Calculated properties

Task: estimate the revPBE result for In2GaAlN4 in P3m1 (pressurized to 12 GPa).
Answer: calculated smallest direct gap 0.833 eV

As measured, WS2 (P63/mmc) has a smallest direct gap of 2.0 eV (300 K, A exciton transition energy, exciton binding not added).
Task: estimate the LDA (VWN) result for 2H-WS2.
Answer: calculated smallest direct gap 1.751 eV

Q: What does HSE06@PBE give for Zn2GeSiN4 in P2_1 (+2.25% [001]/[010] shear strain)?
A: The calculated smallest direct gap is 4.159 eV.

Task: estimate the HSE result for ordered Ga0.5Al0.5N in Pmn2_1.
Answer: calculated smallest direct gap 4.415 eV

Task: estimate the HSEsol result for Sr3SiSe in P3m1.
Answer: calculated smallest direct gap 1.136 eV

Task: estimate the HSE06@PBE result for NaGaF4 in Cmcm.
Answer: calculated smallest direct gap 7.995 eV

Measurements on unstrained HfSe2 (1T, P-3m1) find a smallest direct gap of 2.02 eV (reflectivity).
Task: estimate the HSEsol result for 1T-HfSe2 in P-3m1 (-1.5% biaxial strain in the (0001) plane).
Answer: calculated smallest direct gap 1.901 eV

Experiment gives LiNbO3 (R3c) a smallest direct gap of 3.8 eV (single crystal, optical absorption).
Q: What does RPBE give for ferroelectric LiNbO3 (relaxed from R3c)?
A: The calculated smallest direct gap is 3.509 eV.

Task: estimate the HSE06@PBE result for CSiO4 in I4_1md.
Answer: calculated smallest direct gap 7.098 eV

When unstrained ZnSe (wurtzite, P63mc) is measured, the band gap is 2.8 eV (300 K, direct).
Q: What does PBE0@PBE give for ZnSe in P6_3mc (lattice parameters set to ZnS values)?
A: The calculated smallest direct gap is 3.670 eV.

Measurements on Mg0.5Zn0.5O (alloy, P63mc) find a band gap of 4.5 eV (film).
Q: What does PBEsol+D3 give for ordered Mg0.5Zn0.5O in R-3m (uniaxial strain ε = -2% along [0001])?
A: The calculated smallest direct gap is 2.520 eV.

Task: estimate the r²SCAN result for SnGe2SiO8 in Pmmm (uniaxial strain ε = +2% along [010]).
Answer: calculated smallest direct gap 1.724 eV

Task: estimate the RPBE result for Pb2ZrTiO6 in Pmm2.
Answer: calculated smallest direct gap 2.362 eV

Task: estimate the HSEsol result for MgGeO2 in Cm.
Answer: calculated smallest direct gap 2.722 eV

Task: estimate the GGA-PBEsol result for Ga5AlN2P4 in Cm (uniaxial strain ε = -3% along [010]) (remark: doubtful: the gap is so narrow that the bands may be crossed or inverted).
Answer: calculated smallest direct gap 0.060 eV

Q: What does LDA give for K4SbTaO6 in P3?
A: The calculated smallest direct gap is 2.970 eV.

In experiments on GaInO3 (β-Ga2O3 type, C2/m), the band gap is 3.3 eV (approximate).
Q: What does LDA give for GaInO3 in R-3?
A: The calculated smallest direct gap is 1.899 eV.

Q: What does PW91 give for TlAlF4 in I4/mcm (-0.75% biaxial strain in the (110) plane)?
A: The calculated smallest direct gap is 4.214 eV.

Q: What does GGA-PBE give for YIn2N3 in P-3m1?
A: The calculated smallest direct gap is 0.787 eV.

Q: What does mBJ give for GeSi2O6 in C2 (uniaxial strain ε = +0.8% along [001])?
A: The calculated smallest direct gap is 6.936 eV.

Task: estimate the SCAN result for Li2TaSbO6 in R3 (at 3 GPa).
Answer: calculated smallest direct gap 3.875 eV

Task: estimate the r²SCAN result for Sr2TiSnO6 in Pmm2.
Answer: calculated smallest direct gap 3.313 eV

Task: estimate the GGA-PBE result for MgZnSi2O6 in Pmc21.
Answer: calculated smallest direct gap 4.383 eV

When unstrained Ta2O5 (Amm2) is measured, the band gap is 4.0 eV (powder, diffuse reflectance).
Task: estimate the HSE06@PBE result for Ta2O5 in Pmmn (uniaxial strain ε = +0.75% along [010]).
Answer: calculated smallest direct gap 4.676 eV